SrPdTeO6 in P312 by r2SCAN+rVV10 -> BTE-calculated LTC along the a axis at 300 K using r2SCAN 12.31 W m⁻¹ K⁻¹, κL along b at 300 K (r2SCAN, phonon BTE) 12.31 W m⁻¹ K⁻¹, lattice thermal conductivity κL in the c direction at 300 K from the phonon BTE with the r2SCAN functional 5.03 W m⁻¹ K⁻¹, phonon mean free path at 50% cumulative lattice thermal conductivity at 300 K (BTE, r2SCAN) 34.1 nm, direction-averaged phonon thermal conductivity of the isotopically pure crystal at 300 K from the Boltzmann transport equation with r2SCAN 10.04 W m⁻¹ K⁻¹, Γ_4ph/Γ_total of heat-carrying phonons at 300 K (r2SCAN, BTE) 4.4 %
scheelite-type LuAsO4 by r2SCAN -> BTE-calculated LTC along the a axis at 300 K using r2SCAN 10.41 W m⁻¹ K⁻¹, κL along b at 300 K (r2SCAN, phonon BTE) 10.41 W m⁻¹ K⁻¹, lattice thermal conductivity κL in the c direction at 300 K from the phonon BTE with the r2SCAN functional 6.83 W m⁻¹ K⁻¹, phonon mean free path at 50% cumulative lattice thermal conductivity at 300 K (BTE, r2SCAN) 49.4 nm, direction-averaged phonon thermal conductivity of the isotopically pure crystal at 300 K from the Boltzmann transport equation with r2SCAN 9.23 W m⁻¹ K⁻¹, Γ_4ph/Γ_total of heat-carrying phonons at 300 K (r2SCAN, BTE) 2.9 %
chalcopyrite CuGaS2 by r2SCAN -> BTE-calculated LTC along the a axis at 300 K using r2SCAN 10.58 W m⁻¹ K⁻¹, κL along b at 300 K (r2SCAN, phonon BTE) 10.58 W m⁻¹ K⁻¹, lattice thermal conductivity κL in the c direction at 300 K from the phonon BTE with the r2SCAN functional 12.04 W m⁻¹ K⁻¹, phonon mean free path at 50% cumulative lattice thermal conductivity at 300 K (BTE, r2SCAN) 217.7 nm, direction-averaged phonon thermal conductivity of the isotopically pure crystal at 300 K from the Boltzmann transport equation with r2SCAN 11.14 W m⁻¹ K⁻¹, Γ_4ph/Γ_total of heat-carrying phonons at 300 K (r2SCAN, BTE) 13.7 %; vs measured: thermal conductivity 9.3 W/(m K) (295 K)
MgZnTeS in R3m by r2SCAN+rVV10 -> BTE-calculated LTC along the a axis at 300 K using r2SCAN 17.44 W m⁻¹ K⁻¹, κL along b at 300 K (r2SCAN, phonon BTE) 17.44 W m⁻¹ K⁻¹, lattice thermal conductivity κL in the c direction at 300 K from the phonon BTE with the r2SCAN functional 11.46 W m⁻¹ K⁻¹, phonon mean free path at 50% cumulative lattice thermal conductivity at 300 K (BTE, r2SCAN) 86.5 nm, direction-averaged phonon thermal conductivity of the isotopically pure crystal at 300 K from the Boltzmann transport equation with r2SCAN 16.27 W m⁻¹ K⁻¹, Γ_4ph/Γ_total of heat-carrying phonons at 300 K (r2SCAN, BTE) 15.0 %
kesterite Ag2ZnSnS4 by r2SCAN -> BTE-calculated LTC along the a axis at 300 K using r2SCAN 0.89 W m⁻¹ K⁻¹, κL along b at 300 K (r2SCAN, phonon BTE) 0.89 W m⁻¹ K⁻¹, lattice thermal conductivity κL in the c direction at 300 K from the phonon BTE with the r2SCAN functional 0.77 W m⁻¹ K⁻¹, phonon mean free path at 50% cumulative lattice thermal conductivity at 300 K (BTE, r2SCAN) 13.2 nm, direction-averaged phonon thermal conductivity of the isotopically pure crystal at 300 K from the Boltzmann transport equation with r2SCAN 0.86 W m⁻¹ K⁻¹, Γ_4ph/Γ_total of heat-carrying phonons at 300 K (r2SCAN, BTE) 35.1 %
Na3LiWO5 in P-1 by r2SCAN -> BTE-calculated LTC along the a axis at 300 K using r2SCAN 2.79 W m⁻¹ K⁻¹, κL along b at 300 K (r2SCAN, phonon BTE) 2.62 W m⁻¹ K⁻¹, lattice thermal conductivity κL in the c direction at 300 K from the phonon BTE with the r2SCAN functional 2.08 W m⁻¹ K⁻¹, phonon mean free path at 50% cumulative lattice thermal conductivity at 300 K (BTE, r2SCAN) 18.9 nm, direction-averaged phonon thermal conductivity of the isotopically pure crystal at 300 K from the Boltzmann transport equation with r2SCAN 2.54 W m⁻¹ K⁻¹, Γ_4ph/Γ_total of heat-carrying phonons at 300 K (r2SCAN, BTE) 8.4 %
Cu2ZnSnTe3Se in Cm by r2SCAN+rVV10 (remark: without scattering by electrons) -> BTE-calculated LTC along the a axis at 300 K using r2SCAN 8.35 W m⁻¹ K⁻¹, κL along b at 300 K (r2SCAN, phonon BTE) 8.12 W m⁻¹ K⁻¹, lattice thermal conductivity κL in the c direction at 300 K from the phonon BTE with the r2SCAN functional 7.74 W m⁻¹ K⁻¹, direction-averaged phonon thermal conductivity of the isotopically pure crystal at 300 K from the Boltzmann transport equation with r2SCAN 8.06 W m⁻¹ K⁻¹, lattice contribution to the thermal conductivity at 300 K, maximized over direction (Boltzmann equation, r2SCAN functional) 8.37 W m⁻¹ K⁻¹
LaCrSe3 in Pnma by r2SCAN (remark: without scattering by spins) -> BTE-calculated LTC along the a axis at 300 K using r2SCAN 2.30 W m⁻¹ K⁻¹, κL along b at 300 K (r2SCAN, phonon BTE) 4.77 W m⁻¹ K⁻¹, lattice thermal conductivity κL in the c direction at 300 K from the phonon BTE with the r2SCAN functional 2.23 W m⁻¹ K⁻¹, direction-averaged phonon thermal conductivity of the isotopically pure crystal at 300 K from the Boltzmann transport equation with r2SCAN 3.17 W m⁻¹ K⁻¹, lattice contribution to the thermal conductivity at 300 K, maximized over direction (Boltzmann equation, r2SCAN functional) 4.77 W m⁻¹ K⁻¹
Hg3CdTe4 in P-43m by r2SCAN+rVV10 (remark: without scattering by electrons) -> BTE-calculated LTC along the a axis at 300 K using r2SCAN 0.57 W m⁻¹ K⁻¹, κL along b at 300 K (r2SCAN, phonon BTE) 0.57 W m⁻¹ K⁻¹, lattice thermal conductivity κL in the c direction at 300 K from the phonon BTE with the r2SCAN functional 0.57 W m⁻¹ K⁻¹, direction-averaged phonon thermal conductivity of the isotopically pure crystal at 300 K from the Boltzmann transport equation with r2SCAN 0.57 W m⁻¹ K⁻¹, lattice contribution to the thermal conductivity at 300 K, maximized over direction (Boltzmann equation, r2SCAN functional) 0.57 W m⁻¹ K⁻¹
rock-salt CaO in Fm-3m by r2SCAN+rVV10 -> BTE-calculated LTC along the a axis at 300 K using r2SCAN 31.83 W m⁻¹ K⁻¹, κL along b at 300 K (r2SCAN, phonon BTE) 31.83 W m⁻¹ K⁻¹, lattice thermal conductivity κL in the c direction at 300 K from the phonon BTE with the r2SCAN functional 31.83 W m⁻¹ K⁻¹, phonon mean free path at 50% cumulative lattice thermal conductivity at 300 K (BTE, r2SCAN) 34.7 nm, direction-averaged phonon thermal conductivity of the isotopically pure crystal at 300 K from the Boltzmann transport equation with r2SCAN 33.38 W m⁻¹ K⁻¹, Γ_4ph/Γ_total of heat-carrying phonons at 300 K (r2SCAN, BTE) 9.7 %; vs measured: thermal conductivity 14 W/(m K) (ceramic, pore-free)
Zn4Te3S in R3m by r2SCAN -> BTE-calculated LTC along the a axis at 300 K using r2SCAN 6.50 W m⁻¹ K⁻¹, κL along b at 300 K (r2SCAN, phonon BTE) 6.50 W m⁻¹ K⁻¹, lattice thermal conductivity κL in the c direction at 300 K from the phonon BTE with the r2SCAN functional 6.51 W m⁻¹ K⁻¹, phonon mean free path at 50% cumulative lattice thermal conductivity at 300 K (BTE, r2SCAN) 114.1 nm, direction-averaged phonon thermal conductivity of the isotopically pure crystal at 300 K from the Boltzmann transport equation with r2SCAN 6.63 W m⁻¹ K⁻¹, Γ_4ph/Γ_total of heat-carrying phonons at 300 K (r2SCAN, BTE) 16.0 %
wurtzite-derived MgGeN2 by r2SCAN -> BTE-calculated LTC along the a axis at 300 K using r2SCAN 62.63 W m⁻¹ K⁻¹, κL along b at 300 K (r2SCAN, phonon BTE) 66.15 W m⁻¹ K⁻¹, lattice thermal conductivity κL in the c direction at 300 K from the phonon BTE with the r2SCAN functional 67.66 W m⁻¹ K⁻¹, phonon mean free path at 50% cumulative lattice thermal conductivity at 300 K (BTE, r2SCAN) 281.6 nm, direction-averaged phonon thermal conductivity of the isotopically pure crystal at 300 K from the Boltzmann transport equation with r2SCAN 72.29 W m⁻¹ K⁻¹, Γ_4ph/Γ_total of heat-carrying phonons at 300 K (r2SCAN, BTE) 1.9 %
BaMo2O4(AsO4)2 in P21/c by r2SCAN -> BTE-calculated LTC along the a axis at 300 K using r2SCAN 2.63 W m⁻¹ K⁻¹, κL along b at 300 K (r2SCAN, phonon BTE) 1.43 W m⁻¹ K⁻¹, lattice thermal conductivity κL in the c direction at 300 K from the phonon BTE with the r2SCAN functional 1.26 W m⁻¹ K⁻¹, phonon mean free path at 50% cumulative lattice thermal conductivity at 300 K (BTE, r2SCAN) 7.5 nm, direction-averaged phonon thermal conductivity of the isotopically pure crystal at 300 K from the Boltzmann transport equation with r2SCAN 1.77 W m⁻¹ K⁻¹, Γ_4ph/Γ_total of heat-carrying phonons at 300 K (r2SCAN, BTE) 14.5 %
AgZn2AlTe4 in I-42m by r2SCAN -> BTE-calculated LTC along the a axis at 300 K using r2SCAN 4.68 W m⁻¹ K⁻¹, κL along b at 300 K (r2SCAN, phonon BTE) 4.68 W m⁻¹ K⁻¹, lattice thermal conductivity κL in the c direction at 300 K from the phonon BTE with the r2SCAN functional 4.17 W m⁻¹ K⁻¹, phonon mean free path at 50% cumulative lattice thermal conductivity at 300 K (BTE, r2SCAN) 150.3 nm, direction-averaged phonon thermal conductivity of the isotopically pure crystal at 300 K from the Boltzmann transport equation with r2SCAN 4.56 W m⁻¹ K⁻¹, Γ_4ph/Γ_total of heat-carrying phonons at 300 K (r2SCAN, BTE) 20.1 %
LiSr2AlGe2 in Ibam by r2SCAN+rVV10 (remark: without scattering by electrons; metallic, and in good metals electrons carry most of the heat; the lattice part leaves out scattering by electrons, so may be too high) -> BTE-calculated LTC along the a axis at 300 K using r2SCAN 4.44 W m⁻¹ K⁻¹, κL along b at 300 K (r2SCAN, phonon BTE) 3.08 W m⁻¹ K⁻¹, lattice thermal conductivity κL in the c direction at 300 K from the phonon BTE with the r2SCAN functional 4.76 W m⁻¹ K⁻¹, direction-averaged phonon thermal conductivity of the isotopically pure crystal at 300 K from the Boltzmann transport equation with r2SCAN 4.27 W m⁻¹ K⁻¹, lattice contribution to the thermal conductivity at 300 K, maximized over direction (Boltzmann equation, r2SCAN functional) 4.76 W m⁻¹ K⁻¹
TiO2-II in Pbcn by r2SCAN -> BTE-calculated LTC along the a axis at 300 K using r2SCAN 8.03 W m⁻¹ K⁻¹, κL along b at 300 K (r2SCAN, phonon BTE) 5.61 W m⁻¹ K⁻¹, lattice thermal conductivity κL in the c direction at 300 K from the phonon BTE with the r2SCAN functional 9.09 W m⁻¹ K⁻¹, phonon mean free path at 50% cumulative lattice thermal conductivity at 300 K (BTE, r2SCAN) 21.2 nm, direction-averaged phonon thermal conductivity of the isotopically pure crystal at 300 K from the Boltzmann transport equation with r2SCAN 7.63 W m⁻¹ K⁻¹, Γ_4ph/Γ_total of heat-carrying phonons at 300 K (r2SCAN, BTE) 6.5 %; vs measured: TiO2 (P42/mnm): thermal conductivity 6.5 W/(m K) (in the basal plane, 295 K, time-domain thermoreflectance); TiO2 (rutile, P42/mnm): thermal conductivity 13 W/(m K) (along c, 273 K)